KTlNi₂Cl₆ (Fm3̄m, cubic) was studied in r²SCAN+rVV10, where its theoretical electronic band gap equals 1.8 eV.
divanadium pentoxide (I2₁3, cubic) was studied in GGA-PBE, where its V/N equals 29 A^3/atom. As measured, V2O5 (Pmmn) has a volume of 12.80 Å³/atom (292 K, diffraction).
Fe₃Cr₈S₁₆ (P4̄m2, tetragonal) was studied in r²SCAN, where its density equals 3.71 g/cm^3, its energy above the convex hull of competing phases equals 0 meV/atom and its E_coh per atom equals 4.23 eV/atom.
LiIrF₆ (R3̄, rhombohedral) was studied in r²SCAN, where its theoretical smallest valence-to-conduction band separation at the same k-point equals 0.39 eV.
Within r²SCAN+rVV10, Na₂PtI₆ (P3̄1m, trigonal) is found to have a density of 5.35 g/cm^3, an energy above the convex hull of competing phases of 131 meV/atom and an E_coh per atom of 2.52 eV/atom.
Within r²SCAN, Ac₃Pt₄Ge₄ (Pmmm, orthorhombic) is found to have a theoretical electronic band gap of 0.0 eV.
Within GGA-PBE, tetragonal Mn₃GeN is found to have an enthalpy of formation of -0.3 eV/atom.
Within GGA-PBE, CsVMoCl₆ (P3m1, trigonal) is found to have a theoretical electronic band gap of 1.0 eV.
LiMnPtSi (F4̄3m, cubic) was studied in r²SCAN, where its enthalpy of formation equals -0.6 eV/atom.
Within r²SCAN+rVV10, Lu2SI2 (R-3m) is found to have a magnetization M of 0.0 μ_B/atom.
Cs2VMoF6 (P-3m1) was studied in r²SCAN+U (remark: the magnetic order is undecided), where its magnetization M equals 0.5 μ_B/atom.
ScTiB₄ (P6/mmm, hexagonal) was studied in r²SCAN, where its magnetization M equals 0.0 μ_B/atom.
Within r²SCAN, K₂MgSnO₄ (P2/m, monoclinic) is found to have a theoretical electronic band gap of 3.2 eV.
Cs₃Y₂Br₉ (P3̄m1, trigonal) was studied in r²SCAN+rVV10, where its magnetization M equals 0.0 μ_B/atom.
TlMnO₃ (Pnma, orthorhombic) was studied in r²SCAN, where its density equals 9.06 g/cm^3, its E_coh per atom equals 4.19 eV/atom and its N(E_F) equals 0.157 per eV per atom.
Within r²SCAN+U, LaBi₃Fe₄O₁₂ (Pm, monoclinic) is found to have a V/N of 14 A^3/atom.